Computed values

| Formula | Symmetry | Case | Method | Calculated electronic band gap [eV] | experiment |
|---|---|---|---|---|---|
| NaCu2Br3 | Cmcm | - | HSEsol | 2.92 | - |
| TiSiC2 | P3m1 | +2% biaxial strain in the (0001) plane | AM05 | 1.17 | - |
| vacancy-ordered double perovskite K2TiCl6 | - | - | GW (G0W0@PBE) | 4.62 | - |
| GaAlO3 | R3c, no. 161 | - | HSE06@PBE | 5.68 | GaAlO3 (alloy, R-3c): band gap = 6.45 eV (film, XPS energy-loss onset) |
| Ti5V3Si8 | Cmmm, no. 65 | +2% uniaxial strain along [001] | DFT (r2SCAN) | 0.00 | - |
| SnSi3 | P3m1, no. 156 | +1.6% biaxial strain in the (0001) plane | revPBE | 0.00 | - |
| Mo4Te7S | Cm, no. 8 | +3% biaxial strain in the (001) plane | GLLB-SC | 0.94 | - |
| YScO3 | R32, no. 155 | - | DFT (PBEsol) | 4.35 | YScO3 (phase not stated): band gap = 5.8 eV (film, co-sputtered on Ge) |
| tetragonal PbTiO3 | P4mm | - | HSEsol | 2.89 | - |
| CdMg4O5 | Cm, no. 8 | - | HSE06@PBE | 3.39 | - |
| GaB5N4P2 | Amm2 | - | PBE+D3(BJ) | 0.98 | - |
| cubic Rb2Se | - | - | HSE03 | 2.57 | - |
| Cd2OFCl | Cmme | - | HSE06@PBE | 2.35 | - |
| β-CsCl | - | +2% biaxial strain in the (001) plane | HSE06@PBE | 6.14 | unstrained CsCl (Pm-3m): band gap = 8.1 eV |
| SnSiC2 | P63mc, no. 186 | -1.5% uniaxial strain along [0001] | GW (G0W0@PBE) | 1.80 | - |
| CdZnTe2 | P3m1 | - | DFT (LDA) | 0.77 | - |
| Ba2TiSnO6 | Fm-3m, no. 225 | - | DFT (r2SCAN) | 3.35 | - |
| GeSiO4 | Cmmm, no. 65 | on the lattice of SnSiO4 | HSE06@PBE | 2.89 | - |
| PbMgCdSn2S5 | Amm2, no. 38 | - | DFT (PBE) | 0.00 | - |
| Zr8Mo4CN3 | P-3m1 | - | DFT (PBE) | 0.00 | - |
| alpha-NaFeO2-type SrHfN2 | R-3m | - | PBE0@PBE | 1.82 | - |
| CsBiF6 | R-3, no. 148 | -0.5% biaxial strain in the (0001) plane | HSE06@PBE | 5.07 | - |
| NaBiTi2O6 | P4/mmm, no. 123 | - | r2SCAN+rVV10 | 2.39 | Bi0.5Na0.5TiO3 (rhombohedral perovskite, R3c): band gap = 3.07 eV (powder, UV-vis absorption) |
| SiO2 | C2, no. 5 | - | PBE0 | 8.30 | SiO2 (phase not stated): band gap = 8.6 eV |
| Y2Ti2O5S2 | I4/mmm, no. 139 | at 12 GPa | HSEsol | 1.76 | Y2Ti2O5S2 (Ruddlesden-Popper type layered perovskite, tetragonal, I4/mmm) at ambient pressure: band gap = 1.9 eV (powder, UV-vis diffuse reflectance spectroscopy) |
| Sc2Sn2O7 | Fd-3m | at 12 GPa | DFT (LDA) | 3.11 | - |
| YAl4GaN6 | P3m1 | - | HSE06@PBE | 3.73 | - |
| GeSi2O6 | C222, no. 21 | +1% uniaxial strain along [010] | PBE0@PBE | 7.31 | - |
| CoRu | P4/nmm | - | DFT (PBE) | 0.00 | - |
| SnO | - | nanosheet | DFT (LDA) | 2.96 | - |
| Ru4GeSi3 | R3, no. 146 | +1.5% biaxial strain in the (0001) plane | DFT (r2SCAN) | 0.20 | - |
| Pt3Cd3Sn2 | Pmm2, no. 25 | +3% biaxial strain in the (001) plane | DFT (PBEsol) | 0.00 | - |